Computed values

AM05 predicts that gamma′-Ni3Al (remark: doubtful) has a volume of 11 Å3/atom.

DFT (PBEsol) predicts that TiMoRu3Co3 [P4mm, #99] has a volume of 12 Å3/atom.

DFT (PBEsol) gives Nd2V2O7 [Fd-3m, #227] a volume of 12 Å3/atom.

When Si3N4 (P63/m) is measured, the volume is 10.42 Å³/atom (diffraction). DFT (PBE) predicts that beta-Si3N4 has a volume of 11 Å3/atom.

DFT-LDA predicts that B4NPAs2 [Pmm2] has a volume of 15 Å3/atom.

r²SCAN+rVV10 predicts that Be4SeS3 [P-43m, #215] has a volume of 15 Å3/atom.

When LaFe4P12 (Im-3) is measured, the volume is 14.13 Å³/atom (diffraction). DFT (PBEsol) predicts that LaFe4P12 [Im-3] has a volume of 14 Å3/atom.

MACE-MPA-0 (machine-learned potential) gives Si7C [C2/m, #12] (+2.25% (001) biaxial strain) a volume of 18 Å3/atom.

DFT (PBE) gives LiInPI [R3m, #160] a volume of 28 Å3/atom.

As measured, unstrained NiGa (Pm-3m) has a volume of 12.02 Å³/atom (diffraction). SevenNet-0 (machine-learned potential) gives B2 NiGa [Pm-3m, #221] (-1% (110) biaxial strain) a volume of 12 Å3/atom.

GFN1-xTB (tight binding) gives Si2CGe [R3m, #160] (+3% (0001) biaxial strain) a volume of 18 Å3/atom.

MACE-MPA-0 (machine-learned potential) predicts that stannite Cu2MnSnS4 [I-42m] has a volume of 21 Å3/atom.

PET-OMat-S (machine-learned potential) gives PbCd3Se2Te2 [R3m, #160] a volume of 28 Å3/atom.

When GaAs (F-43m) is measured, the volume is 22.59 Å³/atom (diffraction). SCAN predicts that wurtzite GaAs has a volume of 23 Å3/atom.

rigid-ion Morse (force field) predicts that Ba3ZrSn2O9 [Cmmm] has a volume of 14 Å3/atom.

MACE-MPA-0 (machine-learned potential) predicts that IrNi3Si8 [P4/mmm, #123] has a volume of 14 Å3/atom.

DFT-LDA gives PdMoTe4 [P-3m1, #164] (under 2 GPa) a volume of 24 Å3/atom.

PET-MAD-S 1.6 (machine-learned potential) predicts that CaBi3 [Pm-3m, #221] has a volume of 31 Å3/atom.

SevenNet-0 (machine-learned potential) gives ZrSnSe4 [I-4, #82] (+4.5% (110) biaxial strain) a volume of 35 Å3/atom.

PET-OMat-S (machine-learned potential) gives MgPbHfTiO6 [Amm2, #38] (under 6 GPa) a volume of 13 Å3/atom.

DFT (PBEsol) predicts that VW2Mo3C6 [P3m1, #156] has a volume of 10 Å3/atom.

Measurements on GaP (F-43m) find a volume of 20.24 Å³/atom (diffraction). r2SCAN meta-GGA gives B1 GaP a volume of 17 Å3/atom.

SevenNet-l3i5 (machine-learned potential) gives GePbCSn [P3m1, #156] a volume of 23 Å3/atom.

DFT (PBE) predicts that Sc2InGaN4 [Pmm2, #25] (-0.5% (001) biaxial strain) has a volume of 11 Å3/atom.